Calculated properties

Compound  Space group  Case  Functional  Calculated VBM–CBM gap [eV]  observed
hexagonal FeTe  P63/mmc  +1% uniaxial strain along [0001]  DFT-LDA  0.00  -
Al3P2Sb  Imm2  using the Ga3P2Sb cell parameters  PBE+D3(BJ)  0.72  -
cubic perovskite lead(II) zirconate  -  -  HSEsol  3.37  -
GeZrO4  P-4m2  -  GGA-PBE  1.12  -
GeSi3  P3m1  at 1.5 GPa  r²SCAN+rVV10  0.33  -
WTiN  Cm  -  WC  0.00  -
4H-carborundum  -  -  GW (G0W0 from PBEsol)  3.07  band gap 3.2 eV (4H, scanning tunnelling spectroscopy)
Ti2CaBaO6  Imm2  -  B3LYP  4.07  -
NaNbO3  R3c  -  revPBE  2.86  NaNbO3 (perovskite, Pbcm): band gap 3.3 eV
AlGa2InO6  Cm  -  r2SCAN meta-GGA  2.27  -
Bi3CoPt2Lu3  Imm2  -  GGA-PBEsol  0.00  -
TiGeO4  R-3m  using the SnGeO4 cell parameters  GGA-PBEsol  3.47  -